Computed values

FeMoSi2 (001) in P21, 4.7 Å thick film by GGA-PBE → density of states within about 0.2 eV of the Fermi energy 0.866 states/eV per atom, spin polarization near the Fermi level -32.74 %, largest local spin magnetic moment μ_spin 1.861 μB
NbTiO4 in Cm by rSCAN (remark: doubtful) → density of states within about 0.4 eV of the Fermi energy 0.377 states/eV per atom
PtCu2 in P21/m, (010) surface, 6.8 Å film by GGA-PBEsol → specific surface energy 2.1 J/m²
Ru2Rh3Co3 in P3m1 by PET-OMat-S (machine-learned potential) → ΔEf 0.1 eV per atom
Y7TiN8 in Cm, distant dopant pair by CHGNet 0.3.0 (machine-learned potential) → E_int of the pair (< 0 for attraction) -0.029 eV
In2GaAl3P6 in P31m by GGA-PBE → ΔEf -0.4 eV per atom
TaZrTe2S2 in P2/m by LDA (remark: doubtful: it includes the strain energy of another functional's geometry) → mixing energy relative to TaZrS4 and TaZrTe4 in the P2/m structure 16.13 meV atom⁻¹
GaSe (gallium monoselenide) in P63/mmc by r²SCAN → calculated bandgap energy 0.0 eV [measured: GaSe (layered): band gap = 2.05 eV]
PbTiO3 (lead(II) titanate) in Cmm2, Cl-on-O substitution (2-fold site), (110)-oriented, in-plane biaxial strain of -2.4%, 1 of 24 sites doped by GGA-PBE (remark: doubtful) → total spin moment per cell 0.100 μB, largest local spin magnetic moment μ_spin 0.011 μB
W3MoSi8 (010) in Immm, 7.9 Å thick film by r²SCAN (remark: doubtful: it includes the strain energy of another functional's geometry) → specific surface energy 2.5 J/m²
InAlGa2S6 (010) in Cm, 7.4 Å thick film by GGA-PBEsol → ionisation energy 5.4 eV
Zn15P2S13 in P1, two solute atoms near each other by MACE-MPA-0 (machine-learned potential) → E_int of the pair (< 0 for attraction) 0.317 eV
D019 trititanium aluminide (0001), 4.6 Å thick film by HSE → calculated bandgap energy 0.0 eV [measured: bulk Ti3Al (P63/mmc): band gap = 0 eV (metallic, no gap)]
TaWCN in Pmm2 by GGA-PBE → ΔEf -0.5 eV per atom
CoNiCu in P3m1 by PET-OMat-S (machine-learned potential) → lowest zone-centre optic mode frequency (negative when imaginary) 108.3 1/cm
HfZrS3Se in P3m1, neutral Hf vacancy defect (next to 6 S), 36-atom supercell, referenced to the pure elements by LDA (remark: doubtful: it includes the strain energy of another functional's geometry) → formation energy 7.5 eV
SmOCl in P4/nmm, neutral O vacancy, 24-atom cell, from the pure elements by MACE-MPA-0 (machine-learned potential) → formation energy 6.8 eV
LaPd2Ge2 in I4/mmm, (100) surface, 4.3 Å film by GGA-PBEsol → electron work function 4.1 eV
rock salt indium mononitride (001), 7.0 Å thick film by rev-vdW-DF2 → density of states within about 0.2 eV of the Fermi energy 0.129 states/eV per atom
PtSeTe (11-20) in P3m1, 5.9 Å thick film by PET-OMAD-S (machine-learned potential) → specific surface energy 0.8 J/m²
ZnCd4HgS6 in Pm by MACE-MPA-0+D3(BJ) (machine-learned potential) → G_Hill 15.05 GPa, Young's modulus (Voigt–Reuss–Hill average) 41.62 GPa, highest zone-center phonon frequency of the computed cell 305.0 1/cm, mixing energy relative to Cd5HgS6 and Zn5HgS6 in the Pm structure 6.346 meV atom⁻¹, ν_VRH 0.383, polycrystalline longitudinal sound velocity 3.918 km s⁻¹
CdSnSbBi in R3m, (11-20) surface, 9.4 Å film by PBE+D3(BJ) → calculated bandgap energy 0.0 eV
Ru2CoSn (110) in Fm-3m, 6.5 Å thick film by r²SCAN → magnetization M 1.0 μB/atom
Pb2SSe in P4/nmm, (100) surface, 6.4 Å film by GLLB-SC → calculated bandgap energy 1.3 eV [measured: bulk PbS0.5Se0.5 (alloy, Fm-3m): band gap = 0.33 eV (300 K)]
R8 germanium by LDA → density of states within about 0.2 eV of the Fermi energy 0.140 states/eV per atom
GeBiSbTe4 in R3m by rVV10 → volume per atom 33 Å³/atom
Ge2S3Se, Cl-on-S substitution (site 2 of 3) in a sheet, 1/18 substitution by LDA (remark: doubtful) → electron work function 5.9 eV
SrTiTe3 in P63/mmc by GGA-PBE → density of states within about 0.4 eV of the Fermi energy 0.521 states/eV per atom
GeBi2Te4 in R-3m, sheet, 1 layer by r2SCAN+rVV10 → electron band mass 0.11 mₑ
Sc3AlN4 in R-3m by WC → calculated ε(lowest unoccupied) − ε(highest occupied) 0.157 eV
Ge4Te3Se, ultrathin sheet by GGA-PBE → ΔE_mix vs. isostructural 2D GeSe and 2D GeTe 5.914 meV atom⁻¹
B20 manganese monogermanide (001), 4.8 Å thick film by LDA → magnetization M 1.3 μB/atom